DFT results

| Formula | Space group | Case | Method | Result | experiment |
|---|---|---|---|---|---|
| Ge2TeSe | P4/mmm | -0.5% uniaxial strain along [110] | rev-vdW-DF2 | energy difference ΔE with respect to the unstrained lattice 0.363 meV per atom; applied uniaxial stress (σ > 0 for tension) -0.850 GPa | - |
| ScTiGeN | P-3m1 | - | r2SCAN | calculated bandgap energy 0.0 eV | - |
| Ba2UPbO6 | Fm-3m | - | PBEsol | cell parameter a 8.909 angstrom; theoretical density 7.665 g cm⁻³; average nearest-neighbor distance 2.316 angstrom | - |
| ordered BeSiP1.5As0.5 | C2 | - | r2SCAN | calculated lowest direct band-gap energy E_dir 1.415 eV | - |
| Sr2AuAl | R3m | - | r2SCAN | formation energy from the elements -0.5 eV atom⁻¹ | - |
| LiF2H | R-3m | - | SevenNet-0 (machine-learned potential) | formation energy from the elements -2.3 eV atom⁻¹ | formation enthalpy -942.5 kJ/mol (298.15 K, National Bureau of Standards evaluation of thermochemical data) |
| BaCa2Ag3O6 | C2/m | - | r2SCAN | mean distance between the calcium site and the 8 closest atoms 2.636 angstrom | - |
| NaRhF6 | R-3 | -0.5% (0001) biaxial strain | HSE06 | largest single-site spin moment (m_max) 1.364 Bohr magnetons | - |
| TaW3Ir2 | Cmmm | - | r2SCAN | volume 16 Å3/atom | - |
| Ca2PbBr6 | P-31m | - | LDA | formation energy from the elements -2.0 eV atom⁻¹ | - |
| ordered Ga0.5Al0.5Sb | Cm | - | PBE0@PBE | calculated lowest direct band-gap energy E_dir 1.521 eV | - |
| Mn5Fe2Ni7 | P4/mmm | +2.4% biaxial strain in the (001) plane | PBEsol+DMFT | largest long-lived d-shell local moment in the paramagnetic state 3.587 Bohr magnetons; largest instantaneous d-electron local moment 3.731 Bohr magnetons | - |